Calculations on ordered HfGe0.5Si0.5 [Pmma, No. 51] with DFT-r2SCAN yield a density ρ of 10.88 g cm⁻³, an energy above the convex hull of competing phases of 19 meV per atom, a cohesive energy (E_coh) of 6.08 eV/atom and a total DOS at the Fermi energy of 0.24 per eV per atom.
With DFT-r2SCAN, we obtain for the ordered Ga0.875Al0.125P(110) surface [F-43m, No. 216] an E_surf of 0.93 J m-2.
With DFT-r2SCAN, we obtain for the (100) surface of Mg8Rh5 [Fd-3m] an E_surf of 1.32 J m-2.
Calculations on an interstitial silver atom (Ag_i) in In4TiSe2S6 [R3m, No. 160] with r2SCAN+rVV10 (remark: may include the filling of a band) yield a binding energy of a single interstitial Ag atom of -0.07 eV.
Calculations on ordered Hg0.25Zn0.75S [Pmn21, No. 31] with DFT-HSE06 yield a calculated minimum direct band gap of 2.41 eV and a calculated band gap with SOC of 2.41 eV.
With DFT-r2SCAN, we obtain for the U4Zr5C9(110) surface [I4/mmm, No. 139] an E_surf of 1.41 J m-2.
Calculations on BiSbO4 [Pnna, No. 52] with DFT-HSE06 yield a magnetic moment of 0.00 Bohr magnetons per atom.
Calculations on Ti2O3 [Immm] with DFT-HSE06 yield a V/N of 11.1 Å³ per atom. In experiments on Ti2O3 (R-3c), the volume is 10.53 Å³/atom (diffraction).
Calculations on Ca7Ag24BeF48 [Cm, No. 8] with DFT-HSE06 yield a calculated minimum direct band gap of 0.52 eV.
With DFT-HSE06, we obtain for Lu2CrO6 [I-42m, No. 121] a calculated VBM–CBM gap of 3.55 eV.
Calculations on Hf4Zr3SbO16 [P1, No. 1] with DFT-r2SCAN yield a magnetic moment of 0.00 Bohr magnetons per atom.
With r2SCAN+U ΔSCF, scaled to measurement, we obtain for LaAlTeO6 [P-31c, No. 163] an estimated position of the lowest-energy 4f–5d absorption of trivalent cerium of 3.62 eV.
Calculations on MgBe3Te4 [I-42m, No. 121] with an optimally tuned hybrid (PBE-based) yield a tuned SR EXX fraction of 38.6 % and a Wannier function spread (tuning orbital) of 2.93 Å².
Calculations on Hg2Pd2O7 [Fd-3m] with DFT-r2SCAN yield a shear modulus μ of 73 GPa and a Young's modulus of 192 GPa.
With r2SCAN+rVV10, we obtain for CsC6 [R-3m, No. 166] a compression modulus of 119 GPa.
With DFT-r2SCAN, we obtain for Sc6Ta3C6S2Br [P63/mmc, No. 194] (no spin) a density ρ of 6.88 g cm⁻³, a cohesive energy (E_coh) of 6.84 eV/atom and a total DOS at the Fermi energy of 0.252 per eV per atom.
Calculations on LaRhPdP [Cmcm] with DFT-r2SCAN yield a formation energy per atom of -1.15 eV/atom.
Calculations on the Mn4FeCo3(114) surface [Immm, No. 71] with DFT-r2SCAN yield a work function Φ of 4.66 eV.
Calculations on Th2Ru2In [P4/mbm, No. 127] with DFT-PBEsol yield a density ρ of 11.95 g cm⁻³, an energy above the convex hull of competing phases of 53 meV per atom and a total DOS at the Fermi energy of 0.88 per eV per atom.
With DFT-r2SCAN, we obtain for TaNb2N3 [P-6m2, No. 187] a V/N of 10.8 Å³ per atom.
Calculations on the Mg15Te4Se11(20-1) surface [P21, No. 4] with DFT-r2SCAN yield an E_surf of 0.46 J m-2.
Calculations on the Ti6Ru7Al(3-1-21) surface [R-3, No. 148] with DFT-r2SCAN yield an E_surf of 3.06 J m-2.
Calculations on the Ga2GeSiSe2(11-20) surface [R3m, No. 160] with r2SCAN+rVV10 yield an E_surf of 1.03 J m-2.
With r2SCAN+rVV10, we obtain for the AgPbBiO2Te(001) surface [P4/nmm, No. 129] an E_surf of 0.22 J m-2.
With DFT (LDA), we obtain for pyrite-type CdS2 [Pa-3] a donor level depth EC − ED (hydrogenic model) of 36.9 meV, an effective Bohr radius of a hydrogenic donor of 13.5 Å and a static permittivity εs in the screened Coulomb potential of a point charge of 14.6.
Calculations on Li2TiTaAl4 [P4/mmm, No. 123] with DFT-r2SCAN yield a density ρ of 4.76 g cm⁻³, an energy above the convex hull of competing phases of 58 meV per atom, a cohesive energy (E_coh) of 4.03 eV/atom and a total DOS at the Fermi energy of 0.22 per eV per atom.
Calculations on Cu2ZnMo2O8 [R3] with DFT-r2SCAN yield a V/N of 14.6 Å³ per atom.
Calculations on SrMg23O24 [Cmmm] with DFT-HSE06 yield a calculated VBM–CBM gap of 6.18 eV.
With DFT-r2SCAN, we obtain for Re2ZnAl [P4mm, No. 99] a shear modulus μ of 120 GPa and a Young's modulus of 303 GPa.
With r2SCAN+rVV10, we obtain for Na6SeS5 [P321] a density ρ of 2.39 g cm⁻³, an energy above the convex hull of competing phases of 4 meV per atom and a cohesive energy (E_coh) of 3.08 eV/atom.
With DFT-r2SCAN, we obtain for NaPd2PtSi2 [Imm2, No. 44] a magnetic moment of 0.00 Bohr magnetons per atom.
Calculations on the (10-14) surface of SrCa(CO3)2 [R-3] with DFT-r2SCAN yield an E_surf of 0.48 J m-2.